Computed values

When BrCaO6Rh (P312) (lattice fixed to that of CaRhO6I) is calculated with r²SCAN, the mean distance to the nearest neighbour is 1.968 Å and the mean distance from the Br site to its 6 nearest neighbours is 1.903 Å.

When HfS6Ti2 (P-31m) is calculated with rVV10, the volume is 20.7 Å³/atom.

When BrF3PdRbTl (Pm) (-2% equibiaxial strain in (001)) is calculated with PBEsol, the calculated band gap is 1.29 eV.

We ran PBEsol on Cu3S2SbTe2 (Cmm2) and found that its volume is 21.5 Å³/atom.

We ran PBEsol on BaK2Mo2O8 (R-3m) (-1% axial strain in the [1-100] direction) and found that its volume is 16.8 Å³/atom.

When SnSi7 (Pmm2) is calculated with LAK, the volume is 22.1 Å³/atom.

We ran r²SCAN on matlockite-type BaFI (P4/nmm) and found that its lowest optical phonon at the zone centre (negative if imaginary) is 65.73 cm⁻¹, its mean lattice thermal conductivity at 300 K is 1.772 W/(m K), its lattice thermal conductivity across the c axis at 300 K is 2.085 W/(m K), its lattice thermal conductivity along the c axis at 300 K is 1.145 W/(m K) and its mean lattice thermal conductivity at 300 K with a single isotope of each element is 1.773 W/(m K).

Measurements on In2Si2O7 (C2/m) find a volume of 11.89 Å³/atom (300 K, diffraction). When thortveitite-type indium disilicate is calculated with vdW-DF-cx, the volume is 12.2 Å³/atom.